DFT results

DFT-r2SCAN gives KO4Br (I41/a) an electron effective mass of 0.86 m_e. DFT-PBE gives cubic SrTiO3 (Pm-3m) (+1.2% uniaxial strain along [110]) an electron effective mass of 0.59 m_e. In experiments on SrTiO3 (Pm-3m), the electron mass is 1.5 mₑ (a cyclotron mass, at a low temperature, by quantum oscillations, on electron-doped single crystals). revPBE gives rock-salt SrSe (Fm-3m) (-1.2% strain applied along the [001] axis) (remark: doubtful) an electron effective mass of 0.39 m_e. PBE+U predicts that orthorhombic Pb3Zr2TiO9 (Amm2) has an electron effective mass of 0.33 m_e. rev-vdW-DF2 gives tetragonal Ca2ScTaO6 (P4/mmm) (remark: doubtful) an electron effective mass of 0.43 m_e. DFT-PBEsol gives rhombohedral TiRuO3 (R3c) (at 5 gigapascals) an electron effective mass of 0.77 m_e. SCAN predicts that trigonal Cd3HgZn2Te6 (P3m1) (at 6 gigapascals) has an electron effective mass of 0.07 m_e. DFT-r2SCAN gives La2YScO6 (P3m1) (remark: doubtful) an electron effective mass of 1.64 m_e. DFT (LDA) gives β-Si3N4 an electron effective mass of 0.49 m_e. When Si3N4 (amorphous) is measured, the electron mass is 0.5 m_e (film, approximate value). DFT-PBEsol gives CSiO4 (I-4) an electron effective mass of 0.56 m_e. optB86b-vdW predicts that SnZnTe2 (R3m) (remark: doubtful: the gap is so narrow that the bands may be inverted) has an electron effective mass of 0.31 m_e. DFT-PBEsol predicts that orthorhombic Al4PSb3 (Pmm2) has an electron effective mass of 0.21 m_e.